First-principles data

We ran HSE06 on monoclinic KSSbSe in Cc, No. 9 and found that its calculated band gap is 1.9 eV.
When LiSi2N3 in Cmc21 is calculated with r2SCAN, the formation energy is -1.3 eV/atom.
When Ta3Sn in Cmcm is calculated with PBEsol, the calculated band gap is 0.0 eV. In the lab, Ta3Sn (A15, Pm-3n) shows a band gap of 0 eV (a metal, no gap).
We ran r2SCANh on monoclinic ZnWO4 (zinc tungsten oxide) in C2/m, No. 12 and found that its formation energy is -2.1 eV/atom. Experimentally, ZnWO4 (P2/c) has a formation enthalpy of -2.126 eV/atom (298 K, Kubaschewski's thermochemical tables).
When B4O3N2 in P21/m is calculated with DD-RSH-CAM, the calculated band gap is 8.2 eV.
When monoclinic F4Ga2O in Cc, No. 9 is calculated with PBEsol, the magnetic moment is 0.0 μB/atom.
We ran r2SCAN+rVV10, harmonic on trigonal AgInS2 (silver indium disulfide) in P3m1, No. 156 (element: Ag) and found that its lowest optical phonon at Γ (negative if imaginary) by r2SCAN is 50 cm⁻¹, its highest phonon at Γ without the LO shift by r2SCAN is 344 cm⁻¹, its lowest phonon among the waves that double the cell (negative if imaginary) by r2SCAN is 12 cm⁻¹, its most imaginary phonon (negative, or 0 if there is none) by r2SCAN is 0 cm⁻¹, its top of the phonon spectrum by r2SCAN is 354 cm⁻¹ and its mean phonon frequency by r2SCAN is 163 cm⁻¹.
When La6O6(O2)5 in C2/m is calculated with HSE06, the calculated least direct gap is 1.29 eV.
When orthorhombic BaInP in Pnma, No. 62 is calculated with r2SCAN, the volume is 30 Å³/atom.
We ran r2SCAN on the (0001) surface of W5B4C3 in R3m and found that its surface energy is 2.6 J/m2.
When hexagonal F2HKMg in P6_3/mmc, No. 194 is calculated with r2SCAN+rVV10, the shear modulus is 34 GPa and the Young's modulus is 86 GPa.
When hexagonal ordered Ta0.5Nb0.5N in P6_3mc, No. 186 is calculated with r2SCAN, the formation energy is -1.3 eV/atom.
When monoclinic Pt2Se4Th in Cc, No. 9 is calculated with r2SCAN+rVV10, the bulk modulus is 54 GPa.
We ran r2SCAN on orthorhombic AlC2N4Na(101) surface in Pnnm, No. 58 and found that its surface energy is 0.4 J/m2.
When trigonal As2O6Pb in P-31m, No. 162 (temperature: 300) is calculated with r2SCAN, the lattice thermal conductivity in its best direction at 300 K by the Boltzmann equation in r2SCAN is 10.52 W/(m K), the mean lattice thermal conductivity with one isotope of each element at 300 K by the Boltzmann equation in r2SCAN is 8.25 W/(m K), the share of the heat-carrying phonons' scattering that is by four-phonon collisions at 300 K by the Boltzmann equation in r2SCAN is 6.8 %, the free path beyond which half of the heat is carried at 300 K by the Boltzmann equation in r2SCAN is 13.6 nm, the lattice thermal conductivity along a at 300 K by the Boltzmann equation in r2SCAN is 10.52 W/(m K) and the lattice thermal conductivity along b at 300 K by the Boltzmann equation in r2SCAN is 10.52 W/(m K).
We ran r2SCAN on tetragonal TcZr4 in I4/m, No. 87 (spin-orbit: if heavy) and found that its logarithmic mean energy of the phonons that couple in r2SCAN, with any correction for spin-orbit coupling is 14.7 meV, its London penetration depth without defects in r2SCAN, with any correction for spin-orbit coupling is 64 nm, its coherence length without defects is 66 nm, its spread of the superconducting gap over the Fermi surface in r2SCAN, with any correction for spin-orbit coupling is 36 % and its product of λ and the phonons' mean square energy in r2SCAN, with any correction for spin-orbit coupling is 189 meV².
When La3YGa4O12 in R3c is calculated with r2SCAN, the volume is 12 Å³/atom.
We ran r2SCAN on Nb4C3S in P63/mmc and found that its shear modulus is 151 GPa and its Young's modulus is 378 GPa.
We ran r2SCAN on hexagonal B5BeZr3(11-26) surface in P-6m2, No. 187 and found that its work function is 3.8 eV.
We ran r2SCAN+D4 on rhombohedral Cu2Li2LuTe4 in R-3m, No. 166 and found that its formation energy is -0.8 eV/atom.
We ran r2SCAN on orthorhombic Ga4MgSe7 in Imm2, No. 44 and found that its magnetic moment is 0.0 μB/atom.
When monoclinic Ga8Sn3Te17 in Pm, No. 6 is calculated with r2SCAN+rVV10, the density is 5.68 g/cm³, the energy above competing phases is 66 meV/atom and the cohesive energy is 3.03 eV/atom.
When trigonal Ag2AuCu9O6 in P-3m1, No. 164 is calculated with r2SCAN+U, the bulk modulus is 100 GPa.
When orthorhombic Ba2InSe5Tb in Cmc2_1, No. 36 is calculated with r2SCAN+rVV10, the formation energy is -1.9 eV/atom.